First-principles data

## monoclinic ordered Hf0.5Zr0.25Ti0.25N (P2/m, monoclinic)
DFT-PBEsol results
lattice constant a: 5.452 Å
lattice constant b: 3.157 Å
lattice constant c: 5.456 Å
density: 10.36 g/cm³
mean distance to the nearest neighbour: 2.217 Å
β of the conventional cell: 109.6 °

## rhombohedral graphite (C) (R-3m, rhombohedral), +1.5% biaxial strain in the (0001) plane
rev-vdW-DF2 results
lattice constant a: 2.503 Å
lattice constant c: 10.00 Å
density: 2.206 g/cm³
mean distance to the nearest neighbour: 1.445 Å
shortest distance from C to its first shell of neighbours: 1.445 Å
longest distance from C to its first shell of neighbours: 1.445 Å
lab value: unstrained C (phase not stated): density 3.5 g/cm³ (293 K, higher of two allotrope values); unstrained C (rhombohedral graphite, R-3m): a = 2.46, c = 10.061 Å (hexagonal axes, X-ray diffraction)

## monoclinic SnGeSiO6 (P2, monoclinic)
DFT-PBE results
lattice constant a: 5.397 Å
lattice constant b: 6.036 Å
lattice constant c: 5.537 Å
density: 3.297 g/cm³
mean distance to the nearest neighbour: 1.702 Å
β of the conventional cell: 118.3 °

## 1T'-TaTe2 (C2/m, monoclinic)
PBE+D3(BJ) results
lattice constant a: 14.50 Å
lattice constant b: 3.605 Å
lattice constant c: 9.248 Å
density: 9.572 g/cm³
mean distance to the nearest neighbour: 2.739 Å
β of the conventional cell: 110.1 °
lab value: a = 14.76, b = 3.63, c = 9.32 Å (X-ray diffraction at room temperature, on the paper's own axes), density 9.4 g/cm³